{"formula": "tetragonal MnNi5Al intermetallic", "sg": "P4/mmm", "xc": "HSE06", "remark": "not the ground state; doubtful: it relaxed to a cell whose proportions differ from the given one's by over 8%", "electronic density of states near the Fermi level (within about 0.4 eV) [states/eV per atom]": 0.386, "spin polarization around the Fermi energy [%]": -40.16, "maximum local spin moment [μB]": 4.271}
{"formula": "trigonal MgZn5S3Te3", "sg": "P3m1", "case": "+1.5% axial strain in the [11-20] direction", "xc": "PBEsol", "average Poisson strain [%]": -0.453}
{"formula": "tetragonal Gd2Ag2In intermetallic", "sg": "P4/mbm", "xc": "PBEsol", "c13 [GPa]": 60.49, "c33 [GPa]": 86.29, "c44 [GPa]": 39.82, "maximum local spin moment [μB]": 7.042, "ν (Hill average)": 0.322, "aggregate compressional wave velocity VP [km/s]": 3.466}
{"formula": "Mg3Y2Co2", "sg": "C2/m", "xc": "PBEsol", "average volume per atom [A^3/atom]": 20.0}
{"formula": "Cu6AlGaPtO8", "sg": "F-43m", "xc": "EV93", "electronic density of states near the Fermi level (within about 0.4 eV) [states/eV per atom]": 0.666, "spin polarization around the Fermi energy [%]": -58.14, "maximum local spin moment [μB]": 0.573}
{"formula": "Ru3Cu4", "sg": "R3m", "xc": "PBEsol", "average volume per atom [A^3/atom]": 12.5}
{"formula": "orthorhombic ordered WSi1.5Ge0.5", "sg": "Amm2", "case": "+1.2% axial strain in the [100] direction", "xc": "PBEsol", "electronic density of states near the Fermi level (within about 0.2 eV) [states/eV per atom]": 0.113, "strain energy [meV per atom]": 2.686, "uniaxial normal stress (compression negative) [GPa]": 5.200}
{"formula": "cubic Fe5Al3 intermetallic", "sg": "Im-3m", "xc": "PBEsol+SOC", "computed band gap Eg [eV]": 0.00}
{"formula": "1T'-TaTe2", "sg": "C2/m", "case": "(100) biaxial strain, ε = +3%", "xc": "LDA", "electronic density of states near the Fermi level (within about 0.2 eV) [states/eV per atom]": 0.413}
{"formula": "orthorhombic ordered Hg0.25Zn0.75S", "sg": "Amm2", "case": "Imm2-ordered", "xc": "HSE06", "ΔE vs. P-43m order [meV per atom]": 7.559}
{"formula": "tetragonal YRhC (yttrium rhodium carbide)", "sg": "P42/mmc", "case": "cell parameters taken from YCoC", "xc": "HSE06", "incompressibility [GPa]": 175}
{"formula": "monoclinic C18H16S2", "sg": "P21/c", "case": "under 1.5 GPa pressure", "lab value": "C18H16S2 (P21/c) at ambient pressure: volume = 10.58 Å³/atom (300 K, diffraction)", "xc": "HSE06+D3(BJ)", "average volume per atom [A^3/atom]": 8.9}
{"formula": "tetragonal Ba4SbAsBr2", "sg": "I-4m2", "xc": "PET-OMat-S (machine-learned potential)", "E_f [eV atom⁻¹]": -1.60}
{"formula": "Ir3RuO8", "sg": "Immm", "case": "+1% uniaxial strain along [100]", "xc": "r²SCAN", "average volume per atom [A^3/atom]": 10.6}
{"formula": "trigonal CaCd5As4 (calcium cadmium arsenide)", "sg": "P-3m1", "xc": "r²SCAN", "E_f [eV atom⁻¹]": -0.42}
{"formula": "trigonal Ba3ScRu2O9 (barium scandium ruthenium oxide)", "sg": "P-3m1", "xc": "r²SCAN", "E_f [eV atom⁻¹]": -2.55}